Within PBE+D3(BJ), an isolated sheet of vulcanite (CuTe) in Pmmn (1 layer) is found to have a ⟨dNN⟩ of 2.589 Å, a distance between the outermost atomic planes of 3.892 Å, an a of 3.173 Å and a length of lattice vector b of 3.966 Å.
Within DFT (PBE), the (110) face of B2 AgLi (8.8 Å film) (remark: doubtful: it includes the strain energy of another functional's geometry) is found to have a surface energy γ of 0.62 J/m².
The V(Ge)^0 defect in ordered Sn0.5Ge0.5O2 in P2/c (24-atom cell, from the pure elements) was studied in r²SCAN+D3(BJ)-ATM (remark: doubtful: it includes the strain energy of another functional's geometry), where its formation energy E_f equals 12.23 eV.
W substituting for Ta in Pb2AlTaO6 in P4/mmm (1 in 4) was studied in DFT (PBE) (remark: doubtful: the moment doesn't fit the electron count, so bands are partly filled on this k-mesh), where its net spin magnetic moment per cell equals 0.777 μB and its largest local magnetic moment (spin contribution) equals 0.415 μB.
The V(O)^0 defect (site 2 of 3) in ordered Ge0.25Si0.75O2 in Cmmm (24-atom cell) was studied in DFT (PBE), where its average nearest-neighbor outward relaxation at the defect site equals -0.059 Å and its maximum host-atom displacement equals 0.449 Å.
When bulk PbBr2 (Pnma) is measured, the band gap is 4.23 eV (from exciton spectrum). The (100) face of PbBr2 in P4_2/mnm (7.0 Å film) was studied in HSE06@PBE (remark: doubtful: the step to a band edge, which was taken from another method's bands, may not hold here), where its theoretical band gap equals 3.81 eV.
Measurements on bulk C (diamond, Fd-3m) find a smallest direct gap of 7.35 eV. The (10-11) surface of lonsdaleite (C) in P63/mmc (4.8 Å film, hydrogen-capped) was studied in PBE0@PBE, where its theoretical smallest direct gap equals 4.563 eV.
Sb3As4P in R3m was studied in DFT (PBEsol), where its E_form equals 0.04 eV per atom.
Experiment gives GeSe (Pnma) an electron affinity of 4.27 eV (ionisation energy less the band gap). Within DFT (r2SCAN), an isolated sheet of α-GeSe in Pnma (3 layers) is found to have an E_vac − E_CBM of 3.62 eV.
Within hybrid DFT (HSE06), an isolated sheet of ReNa2I3Br3 is found to have an ionization potential (IP) of 7.15 eV.
The (100) face of Al4CuPt in I422 (6.1 Å film) was studied in SevenNet-0 (machine-learned potential), where its surface energy γ equals 1.09 J/m².
ordered W0.75Mo0.25O3 in P4mm was studied in DFT (PBEsol), where its a equals 5.298 Å and its cell length c equals 7.926 Å.
Within DFT (LDA), the (010) face of ordered Hf0.5Ti0.5N in C2/m (9.3 Å film) is found to have a work function of 3.00 eV.
Within DFT (PBE), the v(V)^0 defect in VTa2C3 in P-3m1 (24-atom cell) is found to have an average nearest-neighbor outward relaxation at the defect site of 0.042 Å and a maximum host-atom displacement of 0.095 Å.
The (110) face of ordered Mg0.5Cd0.5 in Pmma (5.5 Å film) was studied in DFT (LDA) (remark: doubtful), where its average DOS within approximately ±0.2 eV of the Fermi level equals 0.405 states/eV per atom.
The (110) face of WGeSi in I4mm (11.5 Å film) was studied in rev-vdW-DF2, where its work function equals 4.62 eV.
The (110) face of rock-salt MgSe (7.8 Å film) was studied in DFT (PBE), where its surface energy γ equals 0.63 J/m².
Within DFT (PBEsol), NbAgLi2S4 in P-42m is found to have a volume of 26.6 Å^3/atom.
Within DFT (PBEsol), the (100) face of TiHfMgO5 in C2/m (10.0 Å film) is found to have a theoretical band gap of 2.64 eV.
Within DFT (r2SCAN), BaSrZrRuO6 in Cm is found to have a largest local magnetic moment (spin contribution) of 1.504 μB.
Within HSE06@PBE, a neutral Te vacancy (site 3 of 4) in WMo3Te8 in Pmm2 (24-atom cell) is found to have a theoretical largest gap near EF of 0.595 eV and a theoretical E_LUMO − E_HOMO of 0.595 eV.
Within DFT (r2SCAN), the (110) surface of ZrSi2 in Fddd (11.0 Å film) is found to have an average DOS within approximately ±0.2 eV of the Fermi level of 0.390 states/eV per atom.
Within DFT (LDA), the (110) face of TaAlO4 in C2/m (10.9 Å film) is found to have an ionization potential (IP) of 7.29 eV.
The S(C) defect (site 2 of 2) in NbTa2C3 in C2/m (1 in 15) was studied in r²SCAN+SOC, where its average DOS within approximately ±0.4 eV of the Fermi level equals 0.331 states/eV per atom.